Calculated properties

rev-vdW-DF2 predicts that an I atom occupying a Te lattice site (I_Te) (next to 1 Hf and 2 Ta) in HfTaTe4 (P2/m) (25% I-doped) has an a of 6.693 Å, a lattice parameter b of 3.775 Å, a lattice parameter c of 6.851 Å, an average bond length at the dopant site (3 nearest neighbors) of 2.926 Å and a volumetric strain based on volume per atom of 2.815 %. PBEsol predicts that L12 Pd3Au (Pm-3m) has an average volume per atom of 15.1 A^3/atom. HSEsol predicts that a neutral Al-site vacancy (V_Al) (site 3 of 4) in InAlP2 (R3m) (48-atom host supercell) (remark: doubtful: the moment doesn't fit the electron count, so bands are partly filled on this k-mesh) has a calculated width of the largest electronic gap close to EF of 1.069 eV, a calculated electronic gap between occupied and empty levels of 0.000 eV, a total magnetic moment per cell of 1.95 μ_B and a largest local spin magnetic moment μ_spin of 0.327 μ_B. When In0.5Al0.5P (zincblende random alloy, F-43m) is measured, the smallest direct gap is 2.6 eV (film, low-temperature optical absorption). r2SCAN gives a Ga atom occupying a Ge lattice site (Ga_Ge) (site 2 of 2) in PbGe3O8 (Immm) (substituted fraction x = 1/6) (remark: doubtful: the moment doesn't fit the electron count, so bands are partly filled on this k-mesh) a total magnetic moment per cell of 0.556 μ_B and a largest local spin magnetic moment μ_spin of 0.121 μ_B. SevenNet-l3i5 (machine-learned potential) gives the NiAl3 (11-20) surface (R-3m) (7.2 Å thick film) a surface energy γ of 1.22 J m⁻². PBEsol predicts that Ag6AlIn5O12 (P-31m) has an average volume per atom of 14.0 A^3/atom. PBEsol predicts that Bi substituting for As (site 5 of 6) in Ga2AlAs3 (P3m1) (16.7% Bi) has a calculated electronic gap between occupied and empty levels of 0.022 eV. PBEsol predicts that ω-Zr (P6/mmm) has an average volume per atom of 22.1 A^3/atom. When Zr (Im-3m) is measured, the volume is 23.72 Å³/atom (diffraction). PBE+D3(BJ) predicts that a neutral Cd vacancy in wurtzite CdS (P63mc) (36-atom cell, S-rich) (remark: doubtful: it includes the strain energy of another functional's geometry) has an E_f of 2.55 eV. optB88-vdW gives Ge substituting for Sb in Mg3AsSb (Pmm2) (25% Ge) a calculated electronic gap between occupied and empty levels of 0.000 eV. BLYP+D3(BJ) gives wurtzite CdSe an average volume per atom of 29.1 A^3/atom. When CdSe (P63mc) is measured, the volume is 28.05 Å³/atom (diffraction). PBEsol predicts that the TaNbC2 (11-20) surface (P-6m2) (11.0 Å thick film) has a WF of 3.98 eV. PBEsol predicts that the (010) surface of PtSeTe (Cm) (5.9 Å film) has a DOS within ~0.2 eV of EF of 0.432 states/eV per atom. PBEsol predicts that a neutral O vacancy (next to 3 Rh and 1 Zn) in MgZnRh4O8 (F-43m) (28-atom cell) has an average outward breathing displacement of the defect's nearest neighbours of -0.186 Å and a displacement d_max of the most displaced host atom of 0.428 Å. r2SCAN gives TaNbMoWAs8 (Cm) an E_form of -0.37 eV atom⁻¹. PBE gives Nb2Mo3 (C2/m) a DOS within ~0.2 eV of EF of 0.554 states/eV per atom. PET-MAD-S 1.6+D3(BJ) (machine-learned potential) gives a Cd atom occupying a Ga lattice site (Cd_Ga) in Cu2InGaSe4 (I-4) (substituted fraction x = 1/4) a ΔE_sub of 0.41 eV. rev-vdW-DF2 gives the PdTe2 (10-10) surface (P-3m1) (10.6 Å thick film) (remark: doubtful: it includes the strain energy of another functional's geometry) a surface energy γ of 0.61 J m⁻². MACE-MPA-0 (machine-learned potential) predicts that GdEuO2 (R3m) has a lowest optical phonon frequency at Γ (imaginary shown as negative) of 68.58 1/cm. PW91 predicts that the ThSi2-type BaGe2 (1 1 0) surface (8.3 Å thick film) has a calculated band-gap energy of 0.00 eV. As measured, bulk BaGe2 (orthorhombic, Pnma) has a band gap of 1.0 eV. rev-vdW-DF2 gives ScGe2SbTe5 (P3m1) a calculated width of the largest electronic gap close to EF of 0.416 eV and a calculated electronic gap between occupied and empty levels of 0.416 eV. AM05 predicts that the MgIn5 (10-10) surface (P-62m) (15.1 Å thick film) (remark: doubtful: the k-mesh, or the interpolation on it, may be too coarse) has a DOS within ~0.2 eV of EF of 0.430 states/eV per atom. PBE predicts that a P atom occupying a Se lattice site (P_Se) (next to 3 W) in WMoSe2Te2 (P3m1) (12.5% P-doped) (remark: doubtful: the moment doesn't fit the electron count, so bands are partly filled on this k-mesh) has a total magnetic moment per cell of 0.556 μ_B and a largest local spin magnetic moment μ_spin of 0.061 μ_B. SCAN gives HfZr2Ti2N5 (C2/m) (remark: doubtful: it includes the strain energy of another functional's geometry) an E_form of -1.95 eV atom⁻¹.